Computed values

DFT (PBEsol) run on C15 HfZn2, vanadium on the Hf site, on 1 of 8 sublattice sites (remark: doubtful) finished: electronic density of states near the Fermi level (within about 0.4 eV) = 0.746 states/eV per atom, spin polarization near E_F = -12.31 %, M_tot per cell = 3.939 μB, highest spin magnetic moment among all atomic sites = 2.259 μB
DFT (PBE) run on Fe2SSe, sheet (remark: doubtful) finished: work function = 4.82 eV
DFT (PBEsol) run on C40 HfSn2, (0001)-oriented surface, slab thickness = 10.3 Å finished: calculated energy band gap = 0.00 eV
B3LYP run on orthorhombic perovskite LaO3Sc, (100)-oriented surface, slab thickness = 11.5 Å finished: ionization potential = 6.66 eV
HSE06@PBE run on tetragonal ordered Hf0.5Zr0.5O2 (I4_1/a, #88), (110)-oriented surface, slab thickness = 5.3 Å finished: calculated direct band gap = 4.703 eV
DFT (PBEsol) run on trigonal ordered Cd0.5Zn0.5Te (P3m1, #156), (11-20)-oriented surface, slab thickness = 4.4 Å finished: E_vac − E_CBM = 3.15 eV
DFT (PBEsol) run on tetragonal O6RuSr2Zr (P4/mmm, #123) finished: lattice constant a = 5.681 angstrom, cell length c = 4.005 angstrom, calculated density = 5.955 g/cm³, mean nearest-neighbour distance = 2.150 angstrom, mean nearest-neighbour (NN) distance of strontium for a coordination number of 12 = 2.838 angstrom
PBE+D3(BJ) run on trigonal HfS2Se4Zr2 (P3m1, #156) finished: lattice constant a = 3.695 angstrom, cell length c = 17.85 angstrom
rev-vdW-DF2 run on W2Te3Se (P3m1) finished: WTe2–WSe2 mixing energy (P63/mmc endmembers as reference) = 23.97 meV atom⁻¹
vdW-DF2 run on monoclinic In2O7Si2 (C2/m, #12) finished: volume = 13.0 Å^3/atom; vs expt.: volume = 11.89 Å³/atom (300 K, diffraction)
DFT (PBEsol) run on MgZnO2 (P3m1), neutral Mg interstitial, 36-atom cell finished: maximum host-atom displacement = 2.625 angstrom
PW91 run on tetragonal Au2Y3 (P4/mbm, #127), (100)-oriented surface, slab thickness = 4.0 Å (remark: doubtful: it includes the strain energy of another functional's geometry) finished: surface energy γ = 1.14 J m⁻²